DFT results

GeS2 (I-43m) by r2SCAN+rVV10 → ΔH<sub>f</sub> -0.36 eV per atom; vs measured: GeS2 (P21/c): formation enthalpy = -125 kJ/mol (at 298 K, by fluorine bomb calorimetry)